Simulation summary

Crystal	Space group	Functional	Remark	Result	lab value
Pt2In3Al	I-42d	PBEsol	-	formation energy per atom -0.1 eV atom⁻¹	-
rhombohedral CaPb3I8	#166	r2SCAN+rVV10	-	formation energy per atom -1.0 eV atom⁻¹	-
tetragonal LiNH2 (lithium amide)	#82	r2SCAN+D3	-	atomic volume 8 Å3/atom	volume 8.13 Å³/atom (diffraction)
cubic Sr3Zn3Sb4	#220	r2SCAN+rVV10	-	atomic volume 26 Å3/atom	-
orthorhombic Nb2Be2Al	#43	PBEsol with the coupling to phonons	-	electronic heat capacity coefficient γel 8.01 mJ/(mol K²)	-
PbZrO3	R-3	r²SCAN	-	formation energy per atom -2.7 eV atom⁻¹	-
CdZn(SCN)4	I-4	G0W0 with the Bethe-Salpeter equation (from r2SCAN)	-	lowest G₀W₀-BSE excitation energy at Q = 0 4.52 eV; calculated exciton binding energy included in the optical gap 1.47 eV	-
trigonal Ga8S9	#164	r2SCAN, of the electrons alone, at long wavelengths	-	index of refraction (n) 2.371; n_max − n_min 0.388	-
ZrV2H3	R-3m	r²SCAN	-	D_calc 5.66 g/cc; E_coh 4.03 eV atom⁻¹; DOS(EF) 0.323 per eV per atom	-
ferroelectric orthorhombic zirconium dioxide	-	r²SCAN	-	ε_elec from r2SCAN 5.04	ZrO2 (phase not stated): electronic permittivity 4.8 (refractive index squared)
InC2N3	P-1	optB86b-vdW	-	atomic volume 16 Å3/atom	-
rhombohedral Li2ReO3	#167	r²SCAN	-	atomic volume 9 Å3/atom	Li2ReO3 (R3c): volume 8.79 Å³/atom (diffraction)
hexagonal CsTaTe3	#194	r2SCAN+rVV10, for the best-conducting or the mean polarisation	-	lowest plasmon energy (best-conducting or mean polarization) 11.99 eV	-
HgAlS2	Pbam	r2SCAN, of the electrons alone, at long wavelengths	-	n_max − n_min 0.302; index of refraction (n) 2.481	-
hexagonal SrThN2	#194	r2SCAN+rVV10	without LO-TO splitting	highest Γ-point phonon frequency 512 cm^-1	-
Ho2Cu2GaSi	P3m1	r²SCAN	4f moments left out	magnetic moment per atom 0.0 Bohr magnetons per atom	-
NiRhBi6	Pmc21	r2SCAN+rVV10	-	highest plasma frequency ωp in any direction 4.34 eV; plasma frequency anisotropy ωp,max/ωp,mid 1.5	-
cubic LiRh3H8	#221	isotropic Eliashberg theory in r2SCAN	-	superconducting critical temperature Tc (isotropic Migdal–Eliashberg, r2SCAN) 25.6 K	-
monoclinic CaCo2PtO6	#5	r²SCAN	-	magnetic moment per atom 0.0 Bohr magnetons per atom	-
triclinic Ca4Hg3Zn4F18	#2	r²SCAN	-	formation energy per atom -3.0 eV atom⁻¹	-
KVBr6	I-4	r2SCAN+rVV10	-	atomic volume 31 Å3/atom	-
orthorhombic Ba2VN3	#64	r2SCAN+rVV10	-	formation energy per atom -1.4 eV atom⁻¹	-
Hf2Zr3Ir3N	P63/mcm	a learned potential, at 300 K with vibrations, on a structure that the potential relaxed and DFT didn't	-	volume at 300 K from a machine-learned potential including vibrational effects 16.94 Å3/atom	-
tetragonal Zn2SnSe4	#82	HSE06	-	calculated lowest direct bandgap 1.77 eV	-
rhombohedral SrPb2As2	#166	r2SCAN+rVV10	-	D_calc 7.22 g/cc; energy relative to competing phases -106 meV per atom; E_coh 3.54 eV atom⁻¹; DOS(EF) 0.00 per eV per atom	-
K2ZrV2O8	P-3	r²SCAN	-	formation energy per atom -2.8 eV atom⁻¹	-
LaIrSi3	I4mm	LDA	-	formation energy per atom -0.9 eV atom⁻¹	-
double perovskite Ba2LuSbO6	-	r²SCAN	-	magnetic moment per atom 0.0 Bohr magnetons per atom	-
Ca3Ni7B2	R-3m	r²SCAN	-	solar-weighted absorptance of a planar surface 40 %; Q_LSP (−ε′/ε″) at 633 nm 0.39; reflectance at 633 nm 58 %; T_vis (daylight, 10 nm thick film) 32 %; reflectance contrast between polarisations at 633 nm 4 points	-
W2Ga5	P4/mbm	r2SCAN+rVV10	-	D_calc 10.77 g/cc; energy relative to competing phases 96 meV per atom; E_coh 4.53 eV atom⁻¹; DOS(EF) 0.39 per eV per atom	-
tetragonal CsRb4SbTe	#123	r2SCAN+rVV10	-	formation energy per atom -0.8 eV atom⁻¹	-
orthorhombic Ba2SiSe3F2	#62	r²SCAN	-	formation energy per atom -2.4 eV atom⁻¹	-